Simulation summary

1. Cs4GeO4 [P-1, triclinic]: HSE computed minimum direct energy gap 4.27 eV
2. 3R-AgScO2: r²SCAN magnetic moment per atom 0.00 Bohr magnetons per atom
3. CaScO(BO3) [Pnma, orthorhombic]: r²SCAN computed band gap Eg 4.83 eV
4. PaC [Pmmm, orthorhombic], (100) surface plane: r²SCAN+rVV10 surface energy 1.32 J/m^2
5. Ra3ClF5 [R3m, rhombohedral]: r²SCAN E_form -3.83 eV per atom
6. beta-PbO2: r²SCAN+rVV10 volume per atom 14.0 Å³/atom [lab value: volume = 13.88 Å³/atom (diffraction)]
7. AlIn3P4/AlGa3As2Sb2 (anion first, ε = −0.5% in AlGa3As2Sb2): PBE (remark: positive if it keeps its carrier in the second material) CBO 0.323 eV
8. RbCoS2 [R-3m, rhombohedral], (01-15) surface plane, without spin polarization: r²SCAN+rVV10 surface energy 0.68 J/m^2